CuSe2Cl [P21/c], sheet, 2 layers by HSE06+D3(BJ) -> computed E_g^dir 1.733 eV, hole eff. mass (directional harmonic avg.) 0.790 m_e; vs experimental value: bulk CuSe2Cl (P21/c): band gap = 1.45 eV
Ba3MnN3 [P63/m] by PBEsol -> density of states within about 0.4 eV of the Fermi energy 0.503 states/eV per atom, spin polarisation near the Fermi level 45.61 %, largest local spin magnetic moment μ_spin 0.737 Bohr magnetons
ScTiSnN [P63mc], neutral vacancy on the Ti sublattice (V_{Ti}), pure-element reservoirs, 32-atom supercell by PET-OMat-S (machine-learned potential) -> formation energy E_f 2.58 eV
Sc2Zr2Ag [I4/mmm], neutral vacancy on the Ag sublattice (V_{Ag}), 25-atom supercell by PBEsol -> density of states within about 0.4 eV of the Fermi energy 1.272 states/eV per atom
YH2Cl [P6/mmm], (11-20) surface, 7.6 Å film by HSE06 -> computed energy gap 2.94 eV
NbWO4(110) surface [I41md], d_slab = 7.3 Å by r²SCAN -> density of states within about 0.2 eV of the Fermi energy 0.185 states/eV per atom
LaScB2O6 [R-3], Y incorporated on the Sc sublattice (Y_{Sc}), substituted fraction x = 1/4 by RS-DDH -> computed largest E_g near the Fermi energy 7.665 eV, computed HOMO-LUMO gap 7.665 eV
Nb7Ru [I4/mmm] by r2SCAN+D3(BJ)+SOC -> density of states within about 0.4 eV of the Fermi energy 0.860 states/eV per atom
BaIn2O4 [Fd-3m], neutral O interstitial, 28-atom cell by HSE06 -> computed largest E_g near the Fermi energy 3.068 eV, computed HOMO-LUMO gap 3.068 eV; vs experimental value: undoped BaIn2O4 (monoclinic, P21/c): band gap = 2.8 eV (powder, diffuse reflectance)
Y6TaNbO14 [C2/m], neutral vacancy on the O sublattice (V_{O}) (site 2 of 5), pure-element reservoirs, 44-atom supercell by HSE06 -> formation energy E_f 5.52 eV
spinel GeCu2O4 [I41/amd], Ga substituting for Ge, 1 in 4 by PBE0 (remark: doubtful: the run may have ended in a false, metastable or unconverged electronic or spin state) -> computed HOMO-LUMO gap 0.000 eV, net spin magnetization integrated over the cell 0.000 Bohr magnetons, largest local spin magnetic moment μ_spin 0.716 Bohr magnetons
MgS2 [Pa-3], (110) surface, 8.6 Å film by TPSS -> computed energy gap 2.17 eV
La2Ag3CuSn4 [P-4m2], neutral Cu-on-Ag antisite (5-fold site), 30-atom cell, from the pure elements by HSE06 (remark: doubtful: it includes the strain energy of another functional's geometry) -> formation energy E_f -0.24 eV
InAlTe3(010) surface [Cc], d_slab = 12.9 Å by N12-SX -> electron affinity χ 3.85 eV
CuAuO2(10-10) surface [P63/mmc], d_slab = 5.2 Å by r2SCAN+D4 -> density of states within about 0.2 eV of the Fermi energy 0.387 states/eV per atom, largest local spin magnetic moment μ_spin 0.000 Bohr magnetons
Zn7SSe6 [Imm2], neutral Zn interstitial (Zn_{i}), 28-atom supercell by DD-r2SCANH -> computed largest E_g near the Fermi energy 1.375 eV, computed HOMO-LUMO gap 1.262 eV
TiSiO4 [F-43m] by HSE06 -> formation enthalpy -3.04 eV atom⁻¹
ScRh3B4 [P63/m], Mg incorporated on the Sc sublattice (Mg_{Sc}), substituted fraction x = 1/4 by r²SCAN -> density of states within about 0.4 eV of the Fermi energy 0.203 states/eV per atom
IrPt3 [Pm-3m] by r²SCAN -> mean atomic volume 15.0 Å3/atom
Sn2Ge2TeSe3 [Cm] by r²SCAN -> lattice constant a 7.161 Å, unit cell dimension b 4.136 Å, c-axis lattice parameter 14.77 Å, mass density 5.748 g/cc, nearest-neighbor distance averaged over all atoms 2.786 Å, mean Te–neighbor distance (6 nearest neighbors) 3.118 Å
SiO2 [C2/m] by PBEsol -> bulk modulus B_0 238 GPa; vs experimental value: SiO2 (amorphous, fused silica): bulk modulus = 38 GPa
CaMg6ZnO8 [P4/mmm], neutral vacancy on the O sublattice (V_{O}) (next to 2 Ca, 2 Mg and 2 Zn), pure-element reservoirs, 32-atom supercell by SCAN (remark: doubtful: it includes the strain energy of another functional's geometry) -> formation energy E_f 5.84 eV
Rb2CdSe2O6 [R-3m], P incorporated on the O sublattice (P_{O}), substituted fraction x = 1/24 by DD-r2SCANH (remark: doubtful) -> computed largest E_g near the Fermi energy 3.513 eV; vs experimental value: undoped Rb2CdSe2O6 (R-3m): band gap = 4.75 eV (powder, UV-vis diffuse reflectance)
Mg3Al2GeO8 [Cm] by RS-DDH -> computed largest E_g near the Fermi energy 6.064 eV, computed HOMO-LUMO gap 6.064 eV